Computed values

DFT (PBE) run on rhombohedral AlLuO3 (space group No. 161) finished: average volume per atom = 10.3 A^3/atom
DFT (PBEsol) run on theta-Al2O3 (space group No. 12), (001) in-plane biaxial strain of -1.5% finished: average volume per atom = 9.2 A^3/atom [experimental value: unstrained Al2O3 (C2/m): volume = 9.37 Å³/atom (diffraction)]
DFT (PBEsol) run on ZrNbSi2 (space group Pmmm) finished: average volume per atom = 16.4 A^3/atom
DFT-LDA run on trigonal Se (remark: doubtful: it relaxed to a cell whose proportions differ from the given one's by over 8%) finished: average volume per atom = 22.9 A^3/atom [experimental value: volume = 27.26 Å³/atom (diffraction)]
DFT (PBEsol) run on rhombohedral MoTi (space group No. 166) finished: average volume per atom = 15.7 A^3/atom
DFT (PBE) run on tetragonal PbIBr (space group No. 129) finished: average volume per atom = 38.1 A^3/atom
PET-MAD-S 1.6 (machine-learned potential) run on cubic In (space group No. 225) finished: average volume per atom = 26.0 A^3/atom [experimental value: In (I4/mmm): volume = 26.02 Å³/atom (diffraction)]
DFT (PBEsol) run on KLaSnNbO6 (space group F-43m), at 2.5 GPa finished: average volume per atom = 13.0 A^3/atom